We ran PET-OMAD-S (machine-learned potential) on HfTi3H8 in I4/mmm (remark: doubtful: it relaxed to a cell whose proportions differ from the given one's by over 8%) and found that its G_VRH is 17.69 GPa, its isotropic Young's modulus in the Voigt–Reuss–Hill (VRH) scheme is 51.04 GPa, its C11 is 155.8 GPa, its C12 is 147.5 GPa, its C13 is 140.6 GPa and its C33 is 165.0 GPa. In the lab, Ge (Fd-3m) at ambient pressure shows a shear modulus of 55.3 GPa, a Young's modulus of 131.9 GPa (298 K) and a C11 of 128.35 GPa (single crystal, 298 K). In the lab, Ge (diamond structure, Fd-3m) at ambient pressure shows a C44 of 67.1 GPa. In the lab, Ge (diamond, Fd-3m) at ambient pressure shows a C12 of 48.3 GPa (300 K) and a Poisson's ratio of 0.27 (300 K). We ran GGA-PBEsol on diamond-cubic Ge in Fd-3m (at 1 GPa) and found that its G_VRH is 49.32 GPa, its isotropic Young's modulus in the Voigt–Reuss–Hill (VRH) scheme is 120.7 GPa, its C11 is 120.7 GPa, its C12 is 48.73 GPa, its C44 is 60.93 GPa and its isotropic Poisson ratio (VRH) is 0.223. When Na3Y2LuS6 in C2/m is calculated with PET-OMAD-S (machine-learned potential), the G_VRH is 26.71 GPa, the isotropic Young's modulus in the Voigt–Reuss–Hill (VRH) scheme is 66.96 GPa, the Γ-point frequency of the computational cell's topmost phonon branch is 269.7 cm⁻¹, the enthalpy of mixing ΔH_mix from the R-3m end members NaYS2 and NaLuS2 is 5.610 meV/atom, the isotropic Poisson ratio (VRH) is 0.254 and the polycrystalline longitudinal elastic wave velocity vl is 4.557 km/s. When rock-salt calcium monotelluride in Fm-3m ((111) plane strained biaxially by -3%) is calculated with GGA-PBEsol, the G_VRH is 27.54 GPa, the isotropic Young's modulus in the Voigt–Reuss–Hill (VRH) scheme is 69.06 GPa, the strain-induced change in total energy is 12.95 meV/atom, the average in-plane normal stress (+ tensile, − compressive) is -2.281 GPa and the isotropic Poisson ratio (VRH) is 0.254. We ran SevenNet-0 (machine-learned potential) on W2CoNi in Pmmm and found that its G_VRH is 34.07 GPa, its isotropic Young's modulus in the Voigt–Reuss–Hill (VRH) scheme is 97.84 GPa, its isotropic Poisson ratio (VRH) is 0.436, its polycrystalline longitudinal elastic wave velocity vl is 4.444 km/s, its S-wave velocity of the polycrystalline material is 1.500 km/s and its elastic Debye temperature θD is 214.4 K. Experiment gives SiC (phase not stated) at ambient pressure a shear modulus of 186 GPa and a Young's modulus of 430 GPa (bulk value). When 2H-carborundum in P6_3mc (P = 6 GPa) is calculated with PET-OMAD-S (machine-learned potential), the G_VRH is 190.1 GPa, the isotropic Young's modulus in the Voigt–Reuss–Hill (VRH) scheme is 450.8 GPa, the C11 is 521.5 GPa, the C12 is 138.3 GPa, the C13 is 59.00 GPa and the C33 is 595.6 GPa. When 3R-LaCuO2 is calculated with GGA-PBEsol, the G_VRH is 26.92 GPa, the isotropic Young's modulus in the Voigt–Reuss–Hill (VRH) scheme is 74.66 GPa, the C11 is 165.4 GPa, the C12 is 71.56 GPa and the C13 is 79.56 GPa. When B2NP in P3m1 is calculated with PET-OMAD-S (machine-learned potential), the G_VRH is 164.1 GPa, the isotropic Young's modulus in the Voigt–Reuss–Hill (VRH) scheme is 392.9 GPa, the C11 is 384.4 GPa, the C12 is 87.55 GPa, the C13 is 106.6 GPa and the C33 is 629.5 GPa. When NaCdSi in P4/nmm is calculated with PET-MAD-S 1.6 (machine-learned potential), the G_VRH is 14.24 GPa, the isotropic Young's modulus in the Voigt–Reuss–Hill (VRH) scheme is 35.83 GPa, the C11 is 39.79 GPa, the C12 is 22.07 GPa, the C13 is 15.94 GPa and the C33 is 35.99 GPa. Measurements on Mg (P63/mmc) find a shear modulus of 17.3 GPa (hcp, polycrystal), a Young's modulus of 44.7 GPa (hexagonal, 298 K), a C11 of 59.7 GPa (experimental value quoted from the AIP Handbook), a C12 of 25.7 GPa (hexagonal, single crystal, 298 K, adiabatic), a C13 of 21.8 GPa (hexagonal, single crystal, 298 K) and a C33 of 61.64 GPa (single crystal, 298 K, adiabatic, ultrasonic pulse). When hcp elemental magnesium is calculated with PET-OMAD-S (machine-learned potential), the G_VRH is 19.65 GPa, the isotropic Young's modulus in the Voigt–Reuss–Hill (VRH) scheme is 49.76 GPa, the C11 is 62.87 GPa, the C12 is 25.17 GPa, the C13 is 18.91 GPa and the C33 is 67.66 GPa. In experiments on AgCl (Fm-3m) at ambient pressure, the Young's modulus is 19.99 GPa (single crystal), the C12 is 36 GPa (single crystal, 298 K) and the C44 is 6.25 GPa (single crystal, 293 K, ultrasonic). In experiments on AgCl (cerargyrite, Fm-3m) at ambient pressure, the Poisson's ratio is 0.41. In experiments on AgCl (cubic, Fm-3m) at ambient pressure, the C11 is 59.6 GPa (single crystal, 298 K). In experiments on AgCl (rock salt, Fm-3m) at ambient pressure, the shear modulus is 8.1 GPa (300 K, Hill average of single-crystal constants, ultrasonic pulse). We ran PET-OMAD-S (machine-learned potential) on rock-salt AgCl in Fm-3m (at 4 GPa) and found that its G_VRH is 7.67 GPa, its isotropic Young's modulus in the Voigt–Reuss–Hill (VRH) scheme is 22.26 GPa, its C11 is 113.6 GPa, its C12 is 55.96 GPa, its C44 is 1.74 GPa and its isotropic Poisson ratio (VRH) is 0.451. We ran MACE-MPA-0 (machine-learned potential) on Nb2VCN2 in P-6m2 and found that its G_VRH is 104.0 GPa, its isotropic Young's modulus in the Voigt–Reuss–Hill (VRH) scheme is 278.3 GPa, its C11 is 450.1 GPa, its C12 is 191.1 GPa, its C13 is 192.2 GPa and its C33 is 526.9 GPa.